RbBrI6 [R-3m] by DFT-PBEsol → density 4.192 g/cm³, mean distance to the nearest neighbour 2.923 Å, lattice constant a 11.74 Å, lattice constant c 9.227 Å, mean distance from the Rb site to its 6 nearest neighbours 3.576 Å
SnPb2STeSe [Cmcm] by DFT-r2SCAN → volume 30.1 Å³ per atom
beta-brass (ZnCu) [Pm-3m] by DFT (LDA) (remark: without LO-TO splitting) → highest zone-center phonon 234 cm⁻¹
CoPtMo [Cmmm] by SevenNet-l3i5 (machine-learned potential) → shear modulus (Hill average) 60.17 GPa, Young's modulus (Hill average) 166.0 GPa, Poisson's ratio (Hill average) 0.380, longitudinal speed of sound in a polycrystal 4.730 km/s, transverse speed of sound in a polycrystal 2.084 km/s, elastic Debye temperature 290.7 K
AgLaSbF [P4/nmm], ε = -3% along [001], all other strain components zero by DFT-HSE06 (remark: doubtful: the gap is so narrow that the bands may be crossed or inverted) → theoretical band gap 0.12 eV
Cr3TiHf2C2 [P3m1] by DFT (LDA) → theoretical band gap 0.00 eV
ScInN2 [P-3m1], P-3m1-ordered, unlike-pair fraction 50% by r²SCAN+rVV10 → volume 14.0 Å³ per atom
SOCl2 [P21/c], P = 1 GPa by HSE06+D3(BJ) → theoretical band gap 4.66 eV
Al2NiIr2MnTi2 [P-4m2] by PBEsol+SOC → theoretical band gap 0.00 eV
Al2SnGeP4 [Fmm2] by PET-MAD-S 1.6 (machine-learned potential) → volume 21.4 Å³ per atom
COSe [R3m], P = 2 GPa by r²SCAN+D3(BJ) → volume 19.3 Å³ per atom
L12 Fe3Ge, +2% [001] uniaxial strain by DFT-HSE06 → theoretical band gap 0.00 eV
Sr3Zr2O7 [I4/mmm] by DFT-r2SCAN → formation energy -3.50 eV per atom
ThCr2Si2-type Rh2BaAs2 [I4/mmm] by DFT-r2SCAN → lattice constant a 4.053 Å, lattice constant c 13.03 Å, density 7.646 g/cm³, mean distance to the nearest neighbour 2.644 Å, shortest distance from As to its first shell of neighbours 2.447 Å, longest distance from As to its first shell of neighbours 2.447 Å; vs experimental value: a = 4.053, c = 12.77 Å (tetragonal ThCr2Si2 type, single crystal X-ray diffraction)
GdI3, sheet by DFT-r2SCAN → electron affinity 4.18 eV
IrLaBa2O6 [C2/m], under biaxial strain of +1% in the (001) plane, other dimensions fixed by DFT-r2SCAN → mean distance to the nearest neighbour 2.186 Å, shortest distance from O to its first shell of neighbours 1.980 Å, longest distance from O to its first shell of neighbours 1.985 Å
PtCaO3 [P63mc] by r²SCAN+rVV10 → hole mass (harmonic mean over directions) 1.806 m_e
MgPb3S2SeTe [I4mm] by DFT-PBEsol → theoretical smallest direct gap 0.480 eV
BeZnSeTe [P3m1] by DFT-HSE06 → theoretical smallest direct gap 2.091 eV, hole mass (harmonic mean over directions) 0.341 m_e
MnTl2SiSe4 [I-42m] by DFT (LDA) → largest spin moment on one atom 4.352 μB
Sn3Te [P4/mmm] by DFT-r2SCAN → volume 30.0 Å³ per atom
ZrNi7 [P-6m2] by EAM (force field) → elastic constant C44 45.61 GPa, Poisson's ratio (Hill average) 0.329, longitudinal speed of sound in a polycrystal 5.233 km/s, transverse speed of sound in a polycrystal 2.641 km/s, elastic Debye temperature 386.9 K
Cr2Ti2HfN5 [R3m] by DFT-PBEsol → theoretical band gap 0.00 eV
MnAlGe [Pmmn], spins up-up-down-down by HISS → density of states within about 0.4 eV of the Fermi level 0.201 states/eV per atom, largest spin moment on one atom 3.473 μB; vs experimental value: MnAlGe (Cu2Sb type, P4/nmm): ordered moment 1.7 μB (for Mn, M(I) site)
PbGa4Zn3Sr2 [P-4m2] by DFT-PBEsol → formation energy -0.33 eV per atom
AlZnCoRh [F-43m] by DFT (LDA) → volume 12.0 Å³ per atom
C2HCl5 [Pnma], P = 0.5 GPa by r²SCAN+D3(BJ) → electron effective mass 1.87 electron masses
Al2ScBa3O9 [P-3m1] by DFT-PBEsol → density of states within about 0.4 eV of the Fermi level 0.841 states/eV per atom
MoRb2OCl5 [I4mm] by SevenNet-l3i5 (machine-learned potential) → volume 29.5 Å³ per atom
Ni7InO12 [Im-3] by CHGNet 0.3.0 (machine-learned potential) (remark: without LO-TO splitting) → highest zone-center phonon 492 cm⁻¹
InPdF6 [P-1] by BEEF-vdW → theoretical band gap 0.00 eV
Al2CoNi2Nb [Pmma] by SevenNet-0 (machine-learned potential) → lowest optical phonon at the zone centre (negative if imaginary) -55.02 cm⁻¹